formula & symmetry & system & theory & remark & result & lab value \\
\hline
Ti5Te2Se2 & C2/m & -3.6% biaxial strain in the (100) plane & PBEsol & - & lattice constant a 13.81 angstrom; lattice constant b 3.412 angstrom; lattice parameter c 9.204 angstrom; calculated density 6.654 g cm⁻³; mean NN distance 2.588 angstrom; d$_{min}$(Te–first shell) 2.728 angstrom & - \\
monoclinic ordered TiNiGe$_{0.25}$Si$_{0.75}$ & Pm & under +6.75% shear between [010] and [001] & r2SCAN & - & electronic density of states near the Fermi level (within about 0.4 eV) 0.483 states/eV per atom; strain energy E$_{s}$ 21.86 meV per atom; shear stress σ$_{s}$ 7.875 GPa & - \\
trigonal ordered Cd$_{0.5}$Zn$_{0.5}$O & P3m1 & - & PBEsol & - & formation enthalpy -1.2 eV/atom & - \\
trigonal AuCuI$_{2}$ & P3m1 & - & PET-OMat-S (machine-learned potential) & - & volume 31 A^3/atom & - \\
tetragonal chromium mononitride & I4/mmm & under 10 GPa & PBEsol & - & calculated E$_{gap}$ 0.0 eV & - \\
hexagonal ordered W$_{0.5}$Mo$_{0.5}$Ru$_{3}$ & P$\bar{6}$m2 & +1% (0001) biaxial strain & PET-OMat-S (machine-learned potential) & - & strain energy E$_{s}$ 4.731 meV per atom; mean in-plane stress σ$_{∥}$ (positive = tensile) 5.211 GPa & - \\
cubic Cd$_{2}$C & Fm$\bar{3}$m & - & AM05 & - & lowest Γ-point phonon frequency excluding acoustic modes (imaginary reported as negative) 143.7 cm^-1 & - \\
orthorhombic Y$_{3}$TaO$_{7}$ & C222$_{1}$ & - & PBEsol & - & electron band mass 1.10 m_e & - \\
4H-zinc sulphide & P6$_{3}$mc & +1% (0001) biaxial strain & LDA & - & calculated E$_{gap}$ 2.1 eV & unstrained ZnS (4H, P63mc): band gap 3.85 eV \\
tetragonal LuFe$_{2}$B$_{2}$ & I4/mmm & - & r2SCAN+rVV10 & doubtful: it includes the strain energy of another functional's geometry & formation enthalpy -0.4 eV/atom & - \\
tetragonal ordered Mg$_{0.5}$Cd$_{0.5}$Te & P4/mmm & under uniaxial strain of -0.5% in the [001] direction & PBEsol & - & electronic density of states near the Fermi level (within about 0.2 eV) 0.246 states/eV per atom; Fermi-surface average of v$_{F}$ 4.176 10⁵ m/s; strain energy E$_{s}$ 0.148 meV per atom; stress along the uniaxial loading direction (positive for tension) -0.434 GPa & - \\
alpha-tin & - & - & SCAN & - & volume 35 A^3/atom & volume 34.19 Å³/atom (diffraction) \\